Calculated properties

r2SCAN gives Cr2RbOS2 (space group Pmma, orthorhombic) a magnetic moment per atom of 0.00 μB/atom. r²SCAN+U predicts that cobaltkieserite (CoSO4·H2O) has a magnetic moment per atom of 0.00 μB/atom. r²SCAN+U predicts that MnBeF4 (space group Pnma, orthorhombic) (remark: the magnetic order is undecided) has a magnetic moment per atom of 0.00 μB/atom. PBE gives CrRu2Ir5 (space group Cmmm) a magnetic moment per atom of 0.00 μB/atom. r2SCAN gives RuSr2H5 (space group P4/mmm, tetragonal) a magnetic moment per atom of 0.06 μB/atom. In experiments on CoFe2Si (inverse Heusler Xa (Hg2CuTi type), F-43m), the saturation moment per atom is 1.248 μB. r2SCAN gives CoFe2Si (space group P-43m, cubic) a magnetic moment per atom of 1.42 μB/atom. PBE gives AlReZr (space group Cmcm, orthorhombic) a magnetic moment per atom of 0.00 μB/atom. r²SCAN+rVV10 gives Mn2SbO6 (space group P42/mnm) a magnetic moment per atom of 0.78 μB/atom. r²SCAN+rVV10 predicts that MnPS4 (space group P-1, triclinic) has a magnetic moment per atom of 0.00 μB/atom. r²SCAN+rVV10 gives VKO2 (space group I-42d, tetragonal) a magnetic moment per atom of 0.50 μB/atom. r2SCAN gives Fe5B2 (space group Cmmm, orthorhombic) a magnetic moment per atom of 1.74 μB/atom. r²SCAN+rVV10 gives SrLiAs (space group P-6m2, hexagonal) a magnetic moment per atom of 0.00 μB/atom. r2SCAN gives sodium monoxide (space group I4/mmm, tetragonal) a magnetic moment per atom of 0.00 μB/atom. r2SCAN gives AgLi2GeO4 (space group P4/nmm, tetragonal) a magnetic moment per atom of 0.00 μB/atom. r2SCAN gives Zn2Ba3As4 (space group C2/m, monoclinic) a magnetic moment per atom of 0.00 μB/atom. r2SCAN gives Y2NH3 (space group I-42d, tetragonal) a magnetic moment per atom of 0.00 μB/atom. r²SCAN+U predicts that PdFeRbF6 (space group Pmmm, orthorhombic) has a magnetic moment per atom of 0.00 μB/atom. PBEsol gives GaZn2CuTe4 (space group I-42m, tetragonal) a magnetic moment per atom of 0.00 μB/atom. PBE gives copper(II) sulphide (space group F-43m, cubic) a magnetic moment per atom of 0.00 μB/atom. r²SCAN+U gives MnWO4 (space group Cc) a magnetic moment per atom of 0.00 μB/atom. r²SCAN+rVV10 gives CrAcHO2 (space group P4_2/mnm, tetragonal) a magnetic moment per atom of 0.00 μB/atom. r²SCAN+U gives PuVO3 (space group Pnma) (remark: the magnetic order is undecided) a magnetic moment per atom of 0.00 μB/atom. r²SCAN+rVV10 predicts that ThClF3 (space group C2/m, monoclinic) has a magnetic moment per atom of 0.00 μB/atom. r2SCAN predicts that Eu3SiO (space group Pm-3m, cubic) has a magnetic moment per atom of 4.20 μB/atom.